DFT results

[HSE] HfTiO4 (P2_12_12, #18), +4.5% [100]/[010] shear strain: computed smallest direct gap = 4.286 eV
[GGA-PBEsol] ZrTa6C7 (R-3m, #166), (0001) in-plane biaxial strain of -0.75%: strain normal to the (0001) plane = 0.534 %
[PBE+D2] CdZrCSe (P3m1, #156), uniaxially strained by +2% along [0001]: energy relative to the unstrained cell = 1.623 meV/atom, uniaxial stress, positive in tension = 1.141 GPa
[r²SCAN] H2CoO2 (P-3m1, #164): spin polarisation near the Fermi level = -100 %, largest spin moment on one atom = 2.705 μB
[GGA-PBEsol] TiTa2NbCo8 (R3m, #160), uniaxially strained by -1.6% along [0001]: volume = 12.0 Å³/atom
[GGA-PBEsol] MoRu (P4/mmm, #123) (remark: doubtful): density = 11.40 g/cm³
[PBE+U] Sr2CaV2O6 (Imm2): volume = 13.9 Å³/atom
[MACE-MPA-0 (machine-learned potential)] MgSnS3 (P1, #1) (remark: without LO-TO splitting): highest zone-center phonon frequency = 355 cm-1
[LDA+U] Pb2ZrTiO6 (Imm2, #44) (remark: doubtful): mean electron effective mass = 0.29 m_e
[DFT-LDA] W2S3Se, nanosheet (remark: doubtful): electron affinity = 3.74 eV
[rSCAN] matlockite-type BaFCl: hole mass (harmonic mean over directions) = 1.618 m_e
[GGA-PBE] goethite (HFeO2), (010) in-plane biaxial strain of +3%: volume = 9.2 Å³/atom; vs experimental value: unstrained HFeO2 (Pnma): volume = 8.63 Å³/atom (273 K, diffraction)
[r²SCAN] LuTa3O9 (P21/m), -0.75% biaxial strain in the (100) plane (remark: doubtful): mean electron effective mass = 1.09 m_e
[rev-vdW-DF2] VSnS2Se2 (P3m1): largest spin moment on one atom = 1.123 μB
[GGA-PBEsol] Sc2CuO4 (R3m) (remark: doubtful): density of states within about 0.2 eV of the Fermi level = 0.265 states/eV per atom, largest spin moment on one atom = 0.593 μB
[PET-OMat-S (machine-learned potential)] CoNiGeSi (P2_1, #4), (001) in-plane biaxial strain of +2%: volume = 12.2 Å³/atom